Pd$_3$Zn [P6$_3$/mmc]
functional: GGA-PBEsol
remark: doubtful: it includes the strain energy of another functional's geometry
E$_{form}$: -0.29 eV atom⁻¹

PtCoNi$_2$Al$_4$ [P4mm]
functional: GGA-PBE
average DOS within approximately ±0.4 eV of the Fermi level: 0.443 states/eV per atom
electron spin polarization in an energy window around E$_F$: 4.99 %
maximum atom-resolved spin moment: 0.509 Bohr magnetons
formation energy referenced to the P4/mmm phases of PtNi$_3$Al$_4$ and PtCo$_3$Al$_4$: -0.244 meV/atom

Hf$_3$Si$_3$N$_8$ [R3], neutral missing N atom (VN) (next to 2 Si), 28-atom cell, from the pure elements
functional: SevenNet-l3i5+D3(BJ) (machine-learned potential)
defect formation energy: 4.43 eV

Ag$_3$InBi$_2$O$_6$ [C2/m]
functional: MACE-MPA-0 (machine-learned potential)
V/N: 17.6 Å³/atom

rutile titanium(IV) oxide(100) surface [P4$_2$/mnm], 11.5 Å film
functional: GGA-PBEsol
ionization potential: 7.65 eV
expt.: TiO2 (P42/mnm): ionisation energy = 8.2 eV ((110) face)

Ni$_2$CuIn$_3$ [Cmmm]
functional: revPBE
remark: doubtful: the average over energy may be far from the value at the Fermi level itself, and can even change the other way
average DOS within approximately ±0.4 eV of the Fermi level: 0.469 states/eV per atom

TiAl (titanium monoaluminide), (110)-oriented slab, about 10 Å thick ({100} on the underlying cubic axes)
functional: LDA+SOC
average DOS within approximately ±0.2 eV of the Fermi level: 0.920 states/eV per atom

WMo3S2Se6 [P3m1]
functional: GFN1-xTB (tight binding)
calculated largest energy gap near the Fermi level: 0.476 eV
calculated electronic gap between occupied and empty levels: 0.476 eV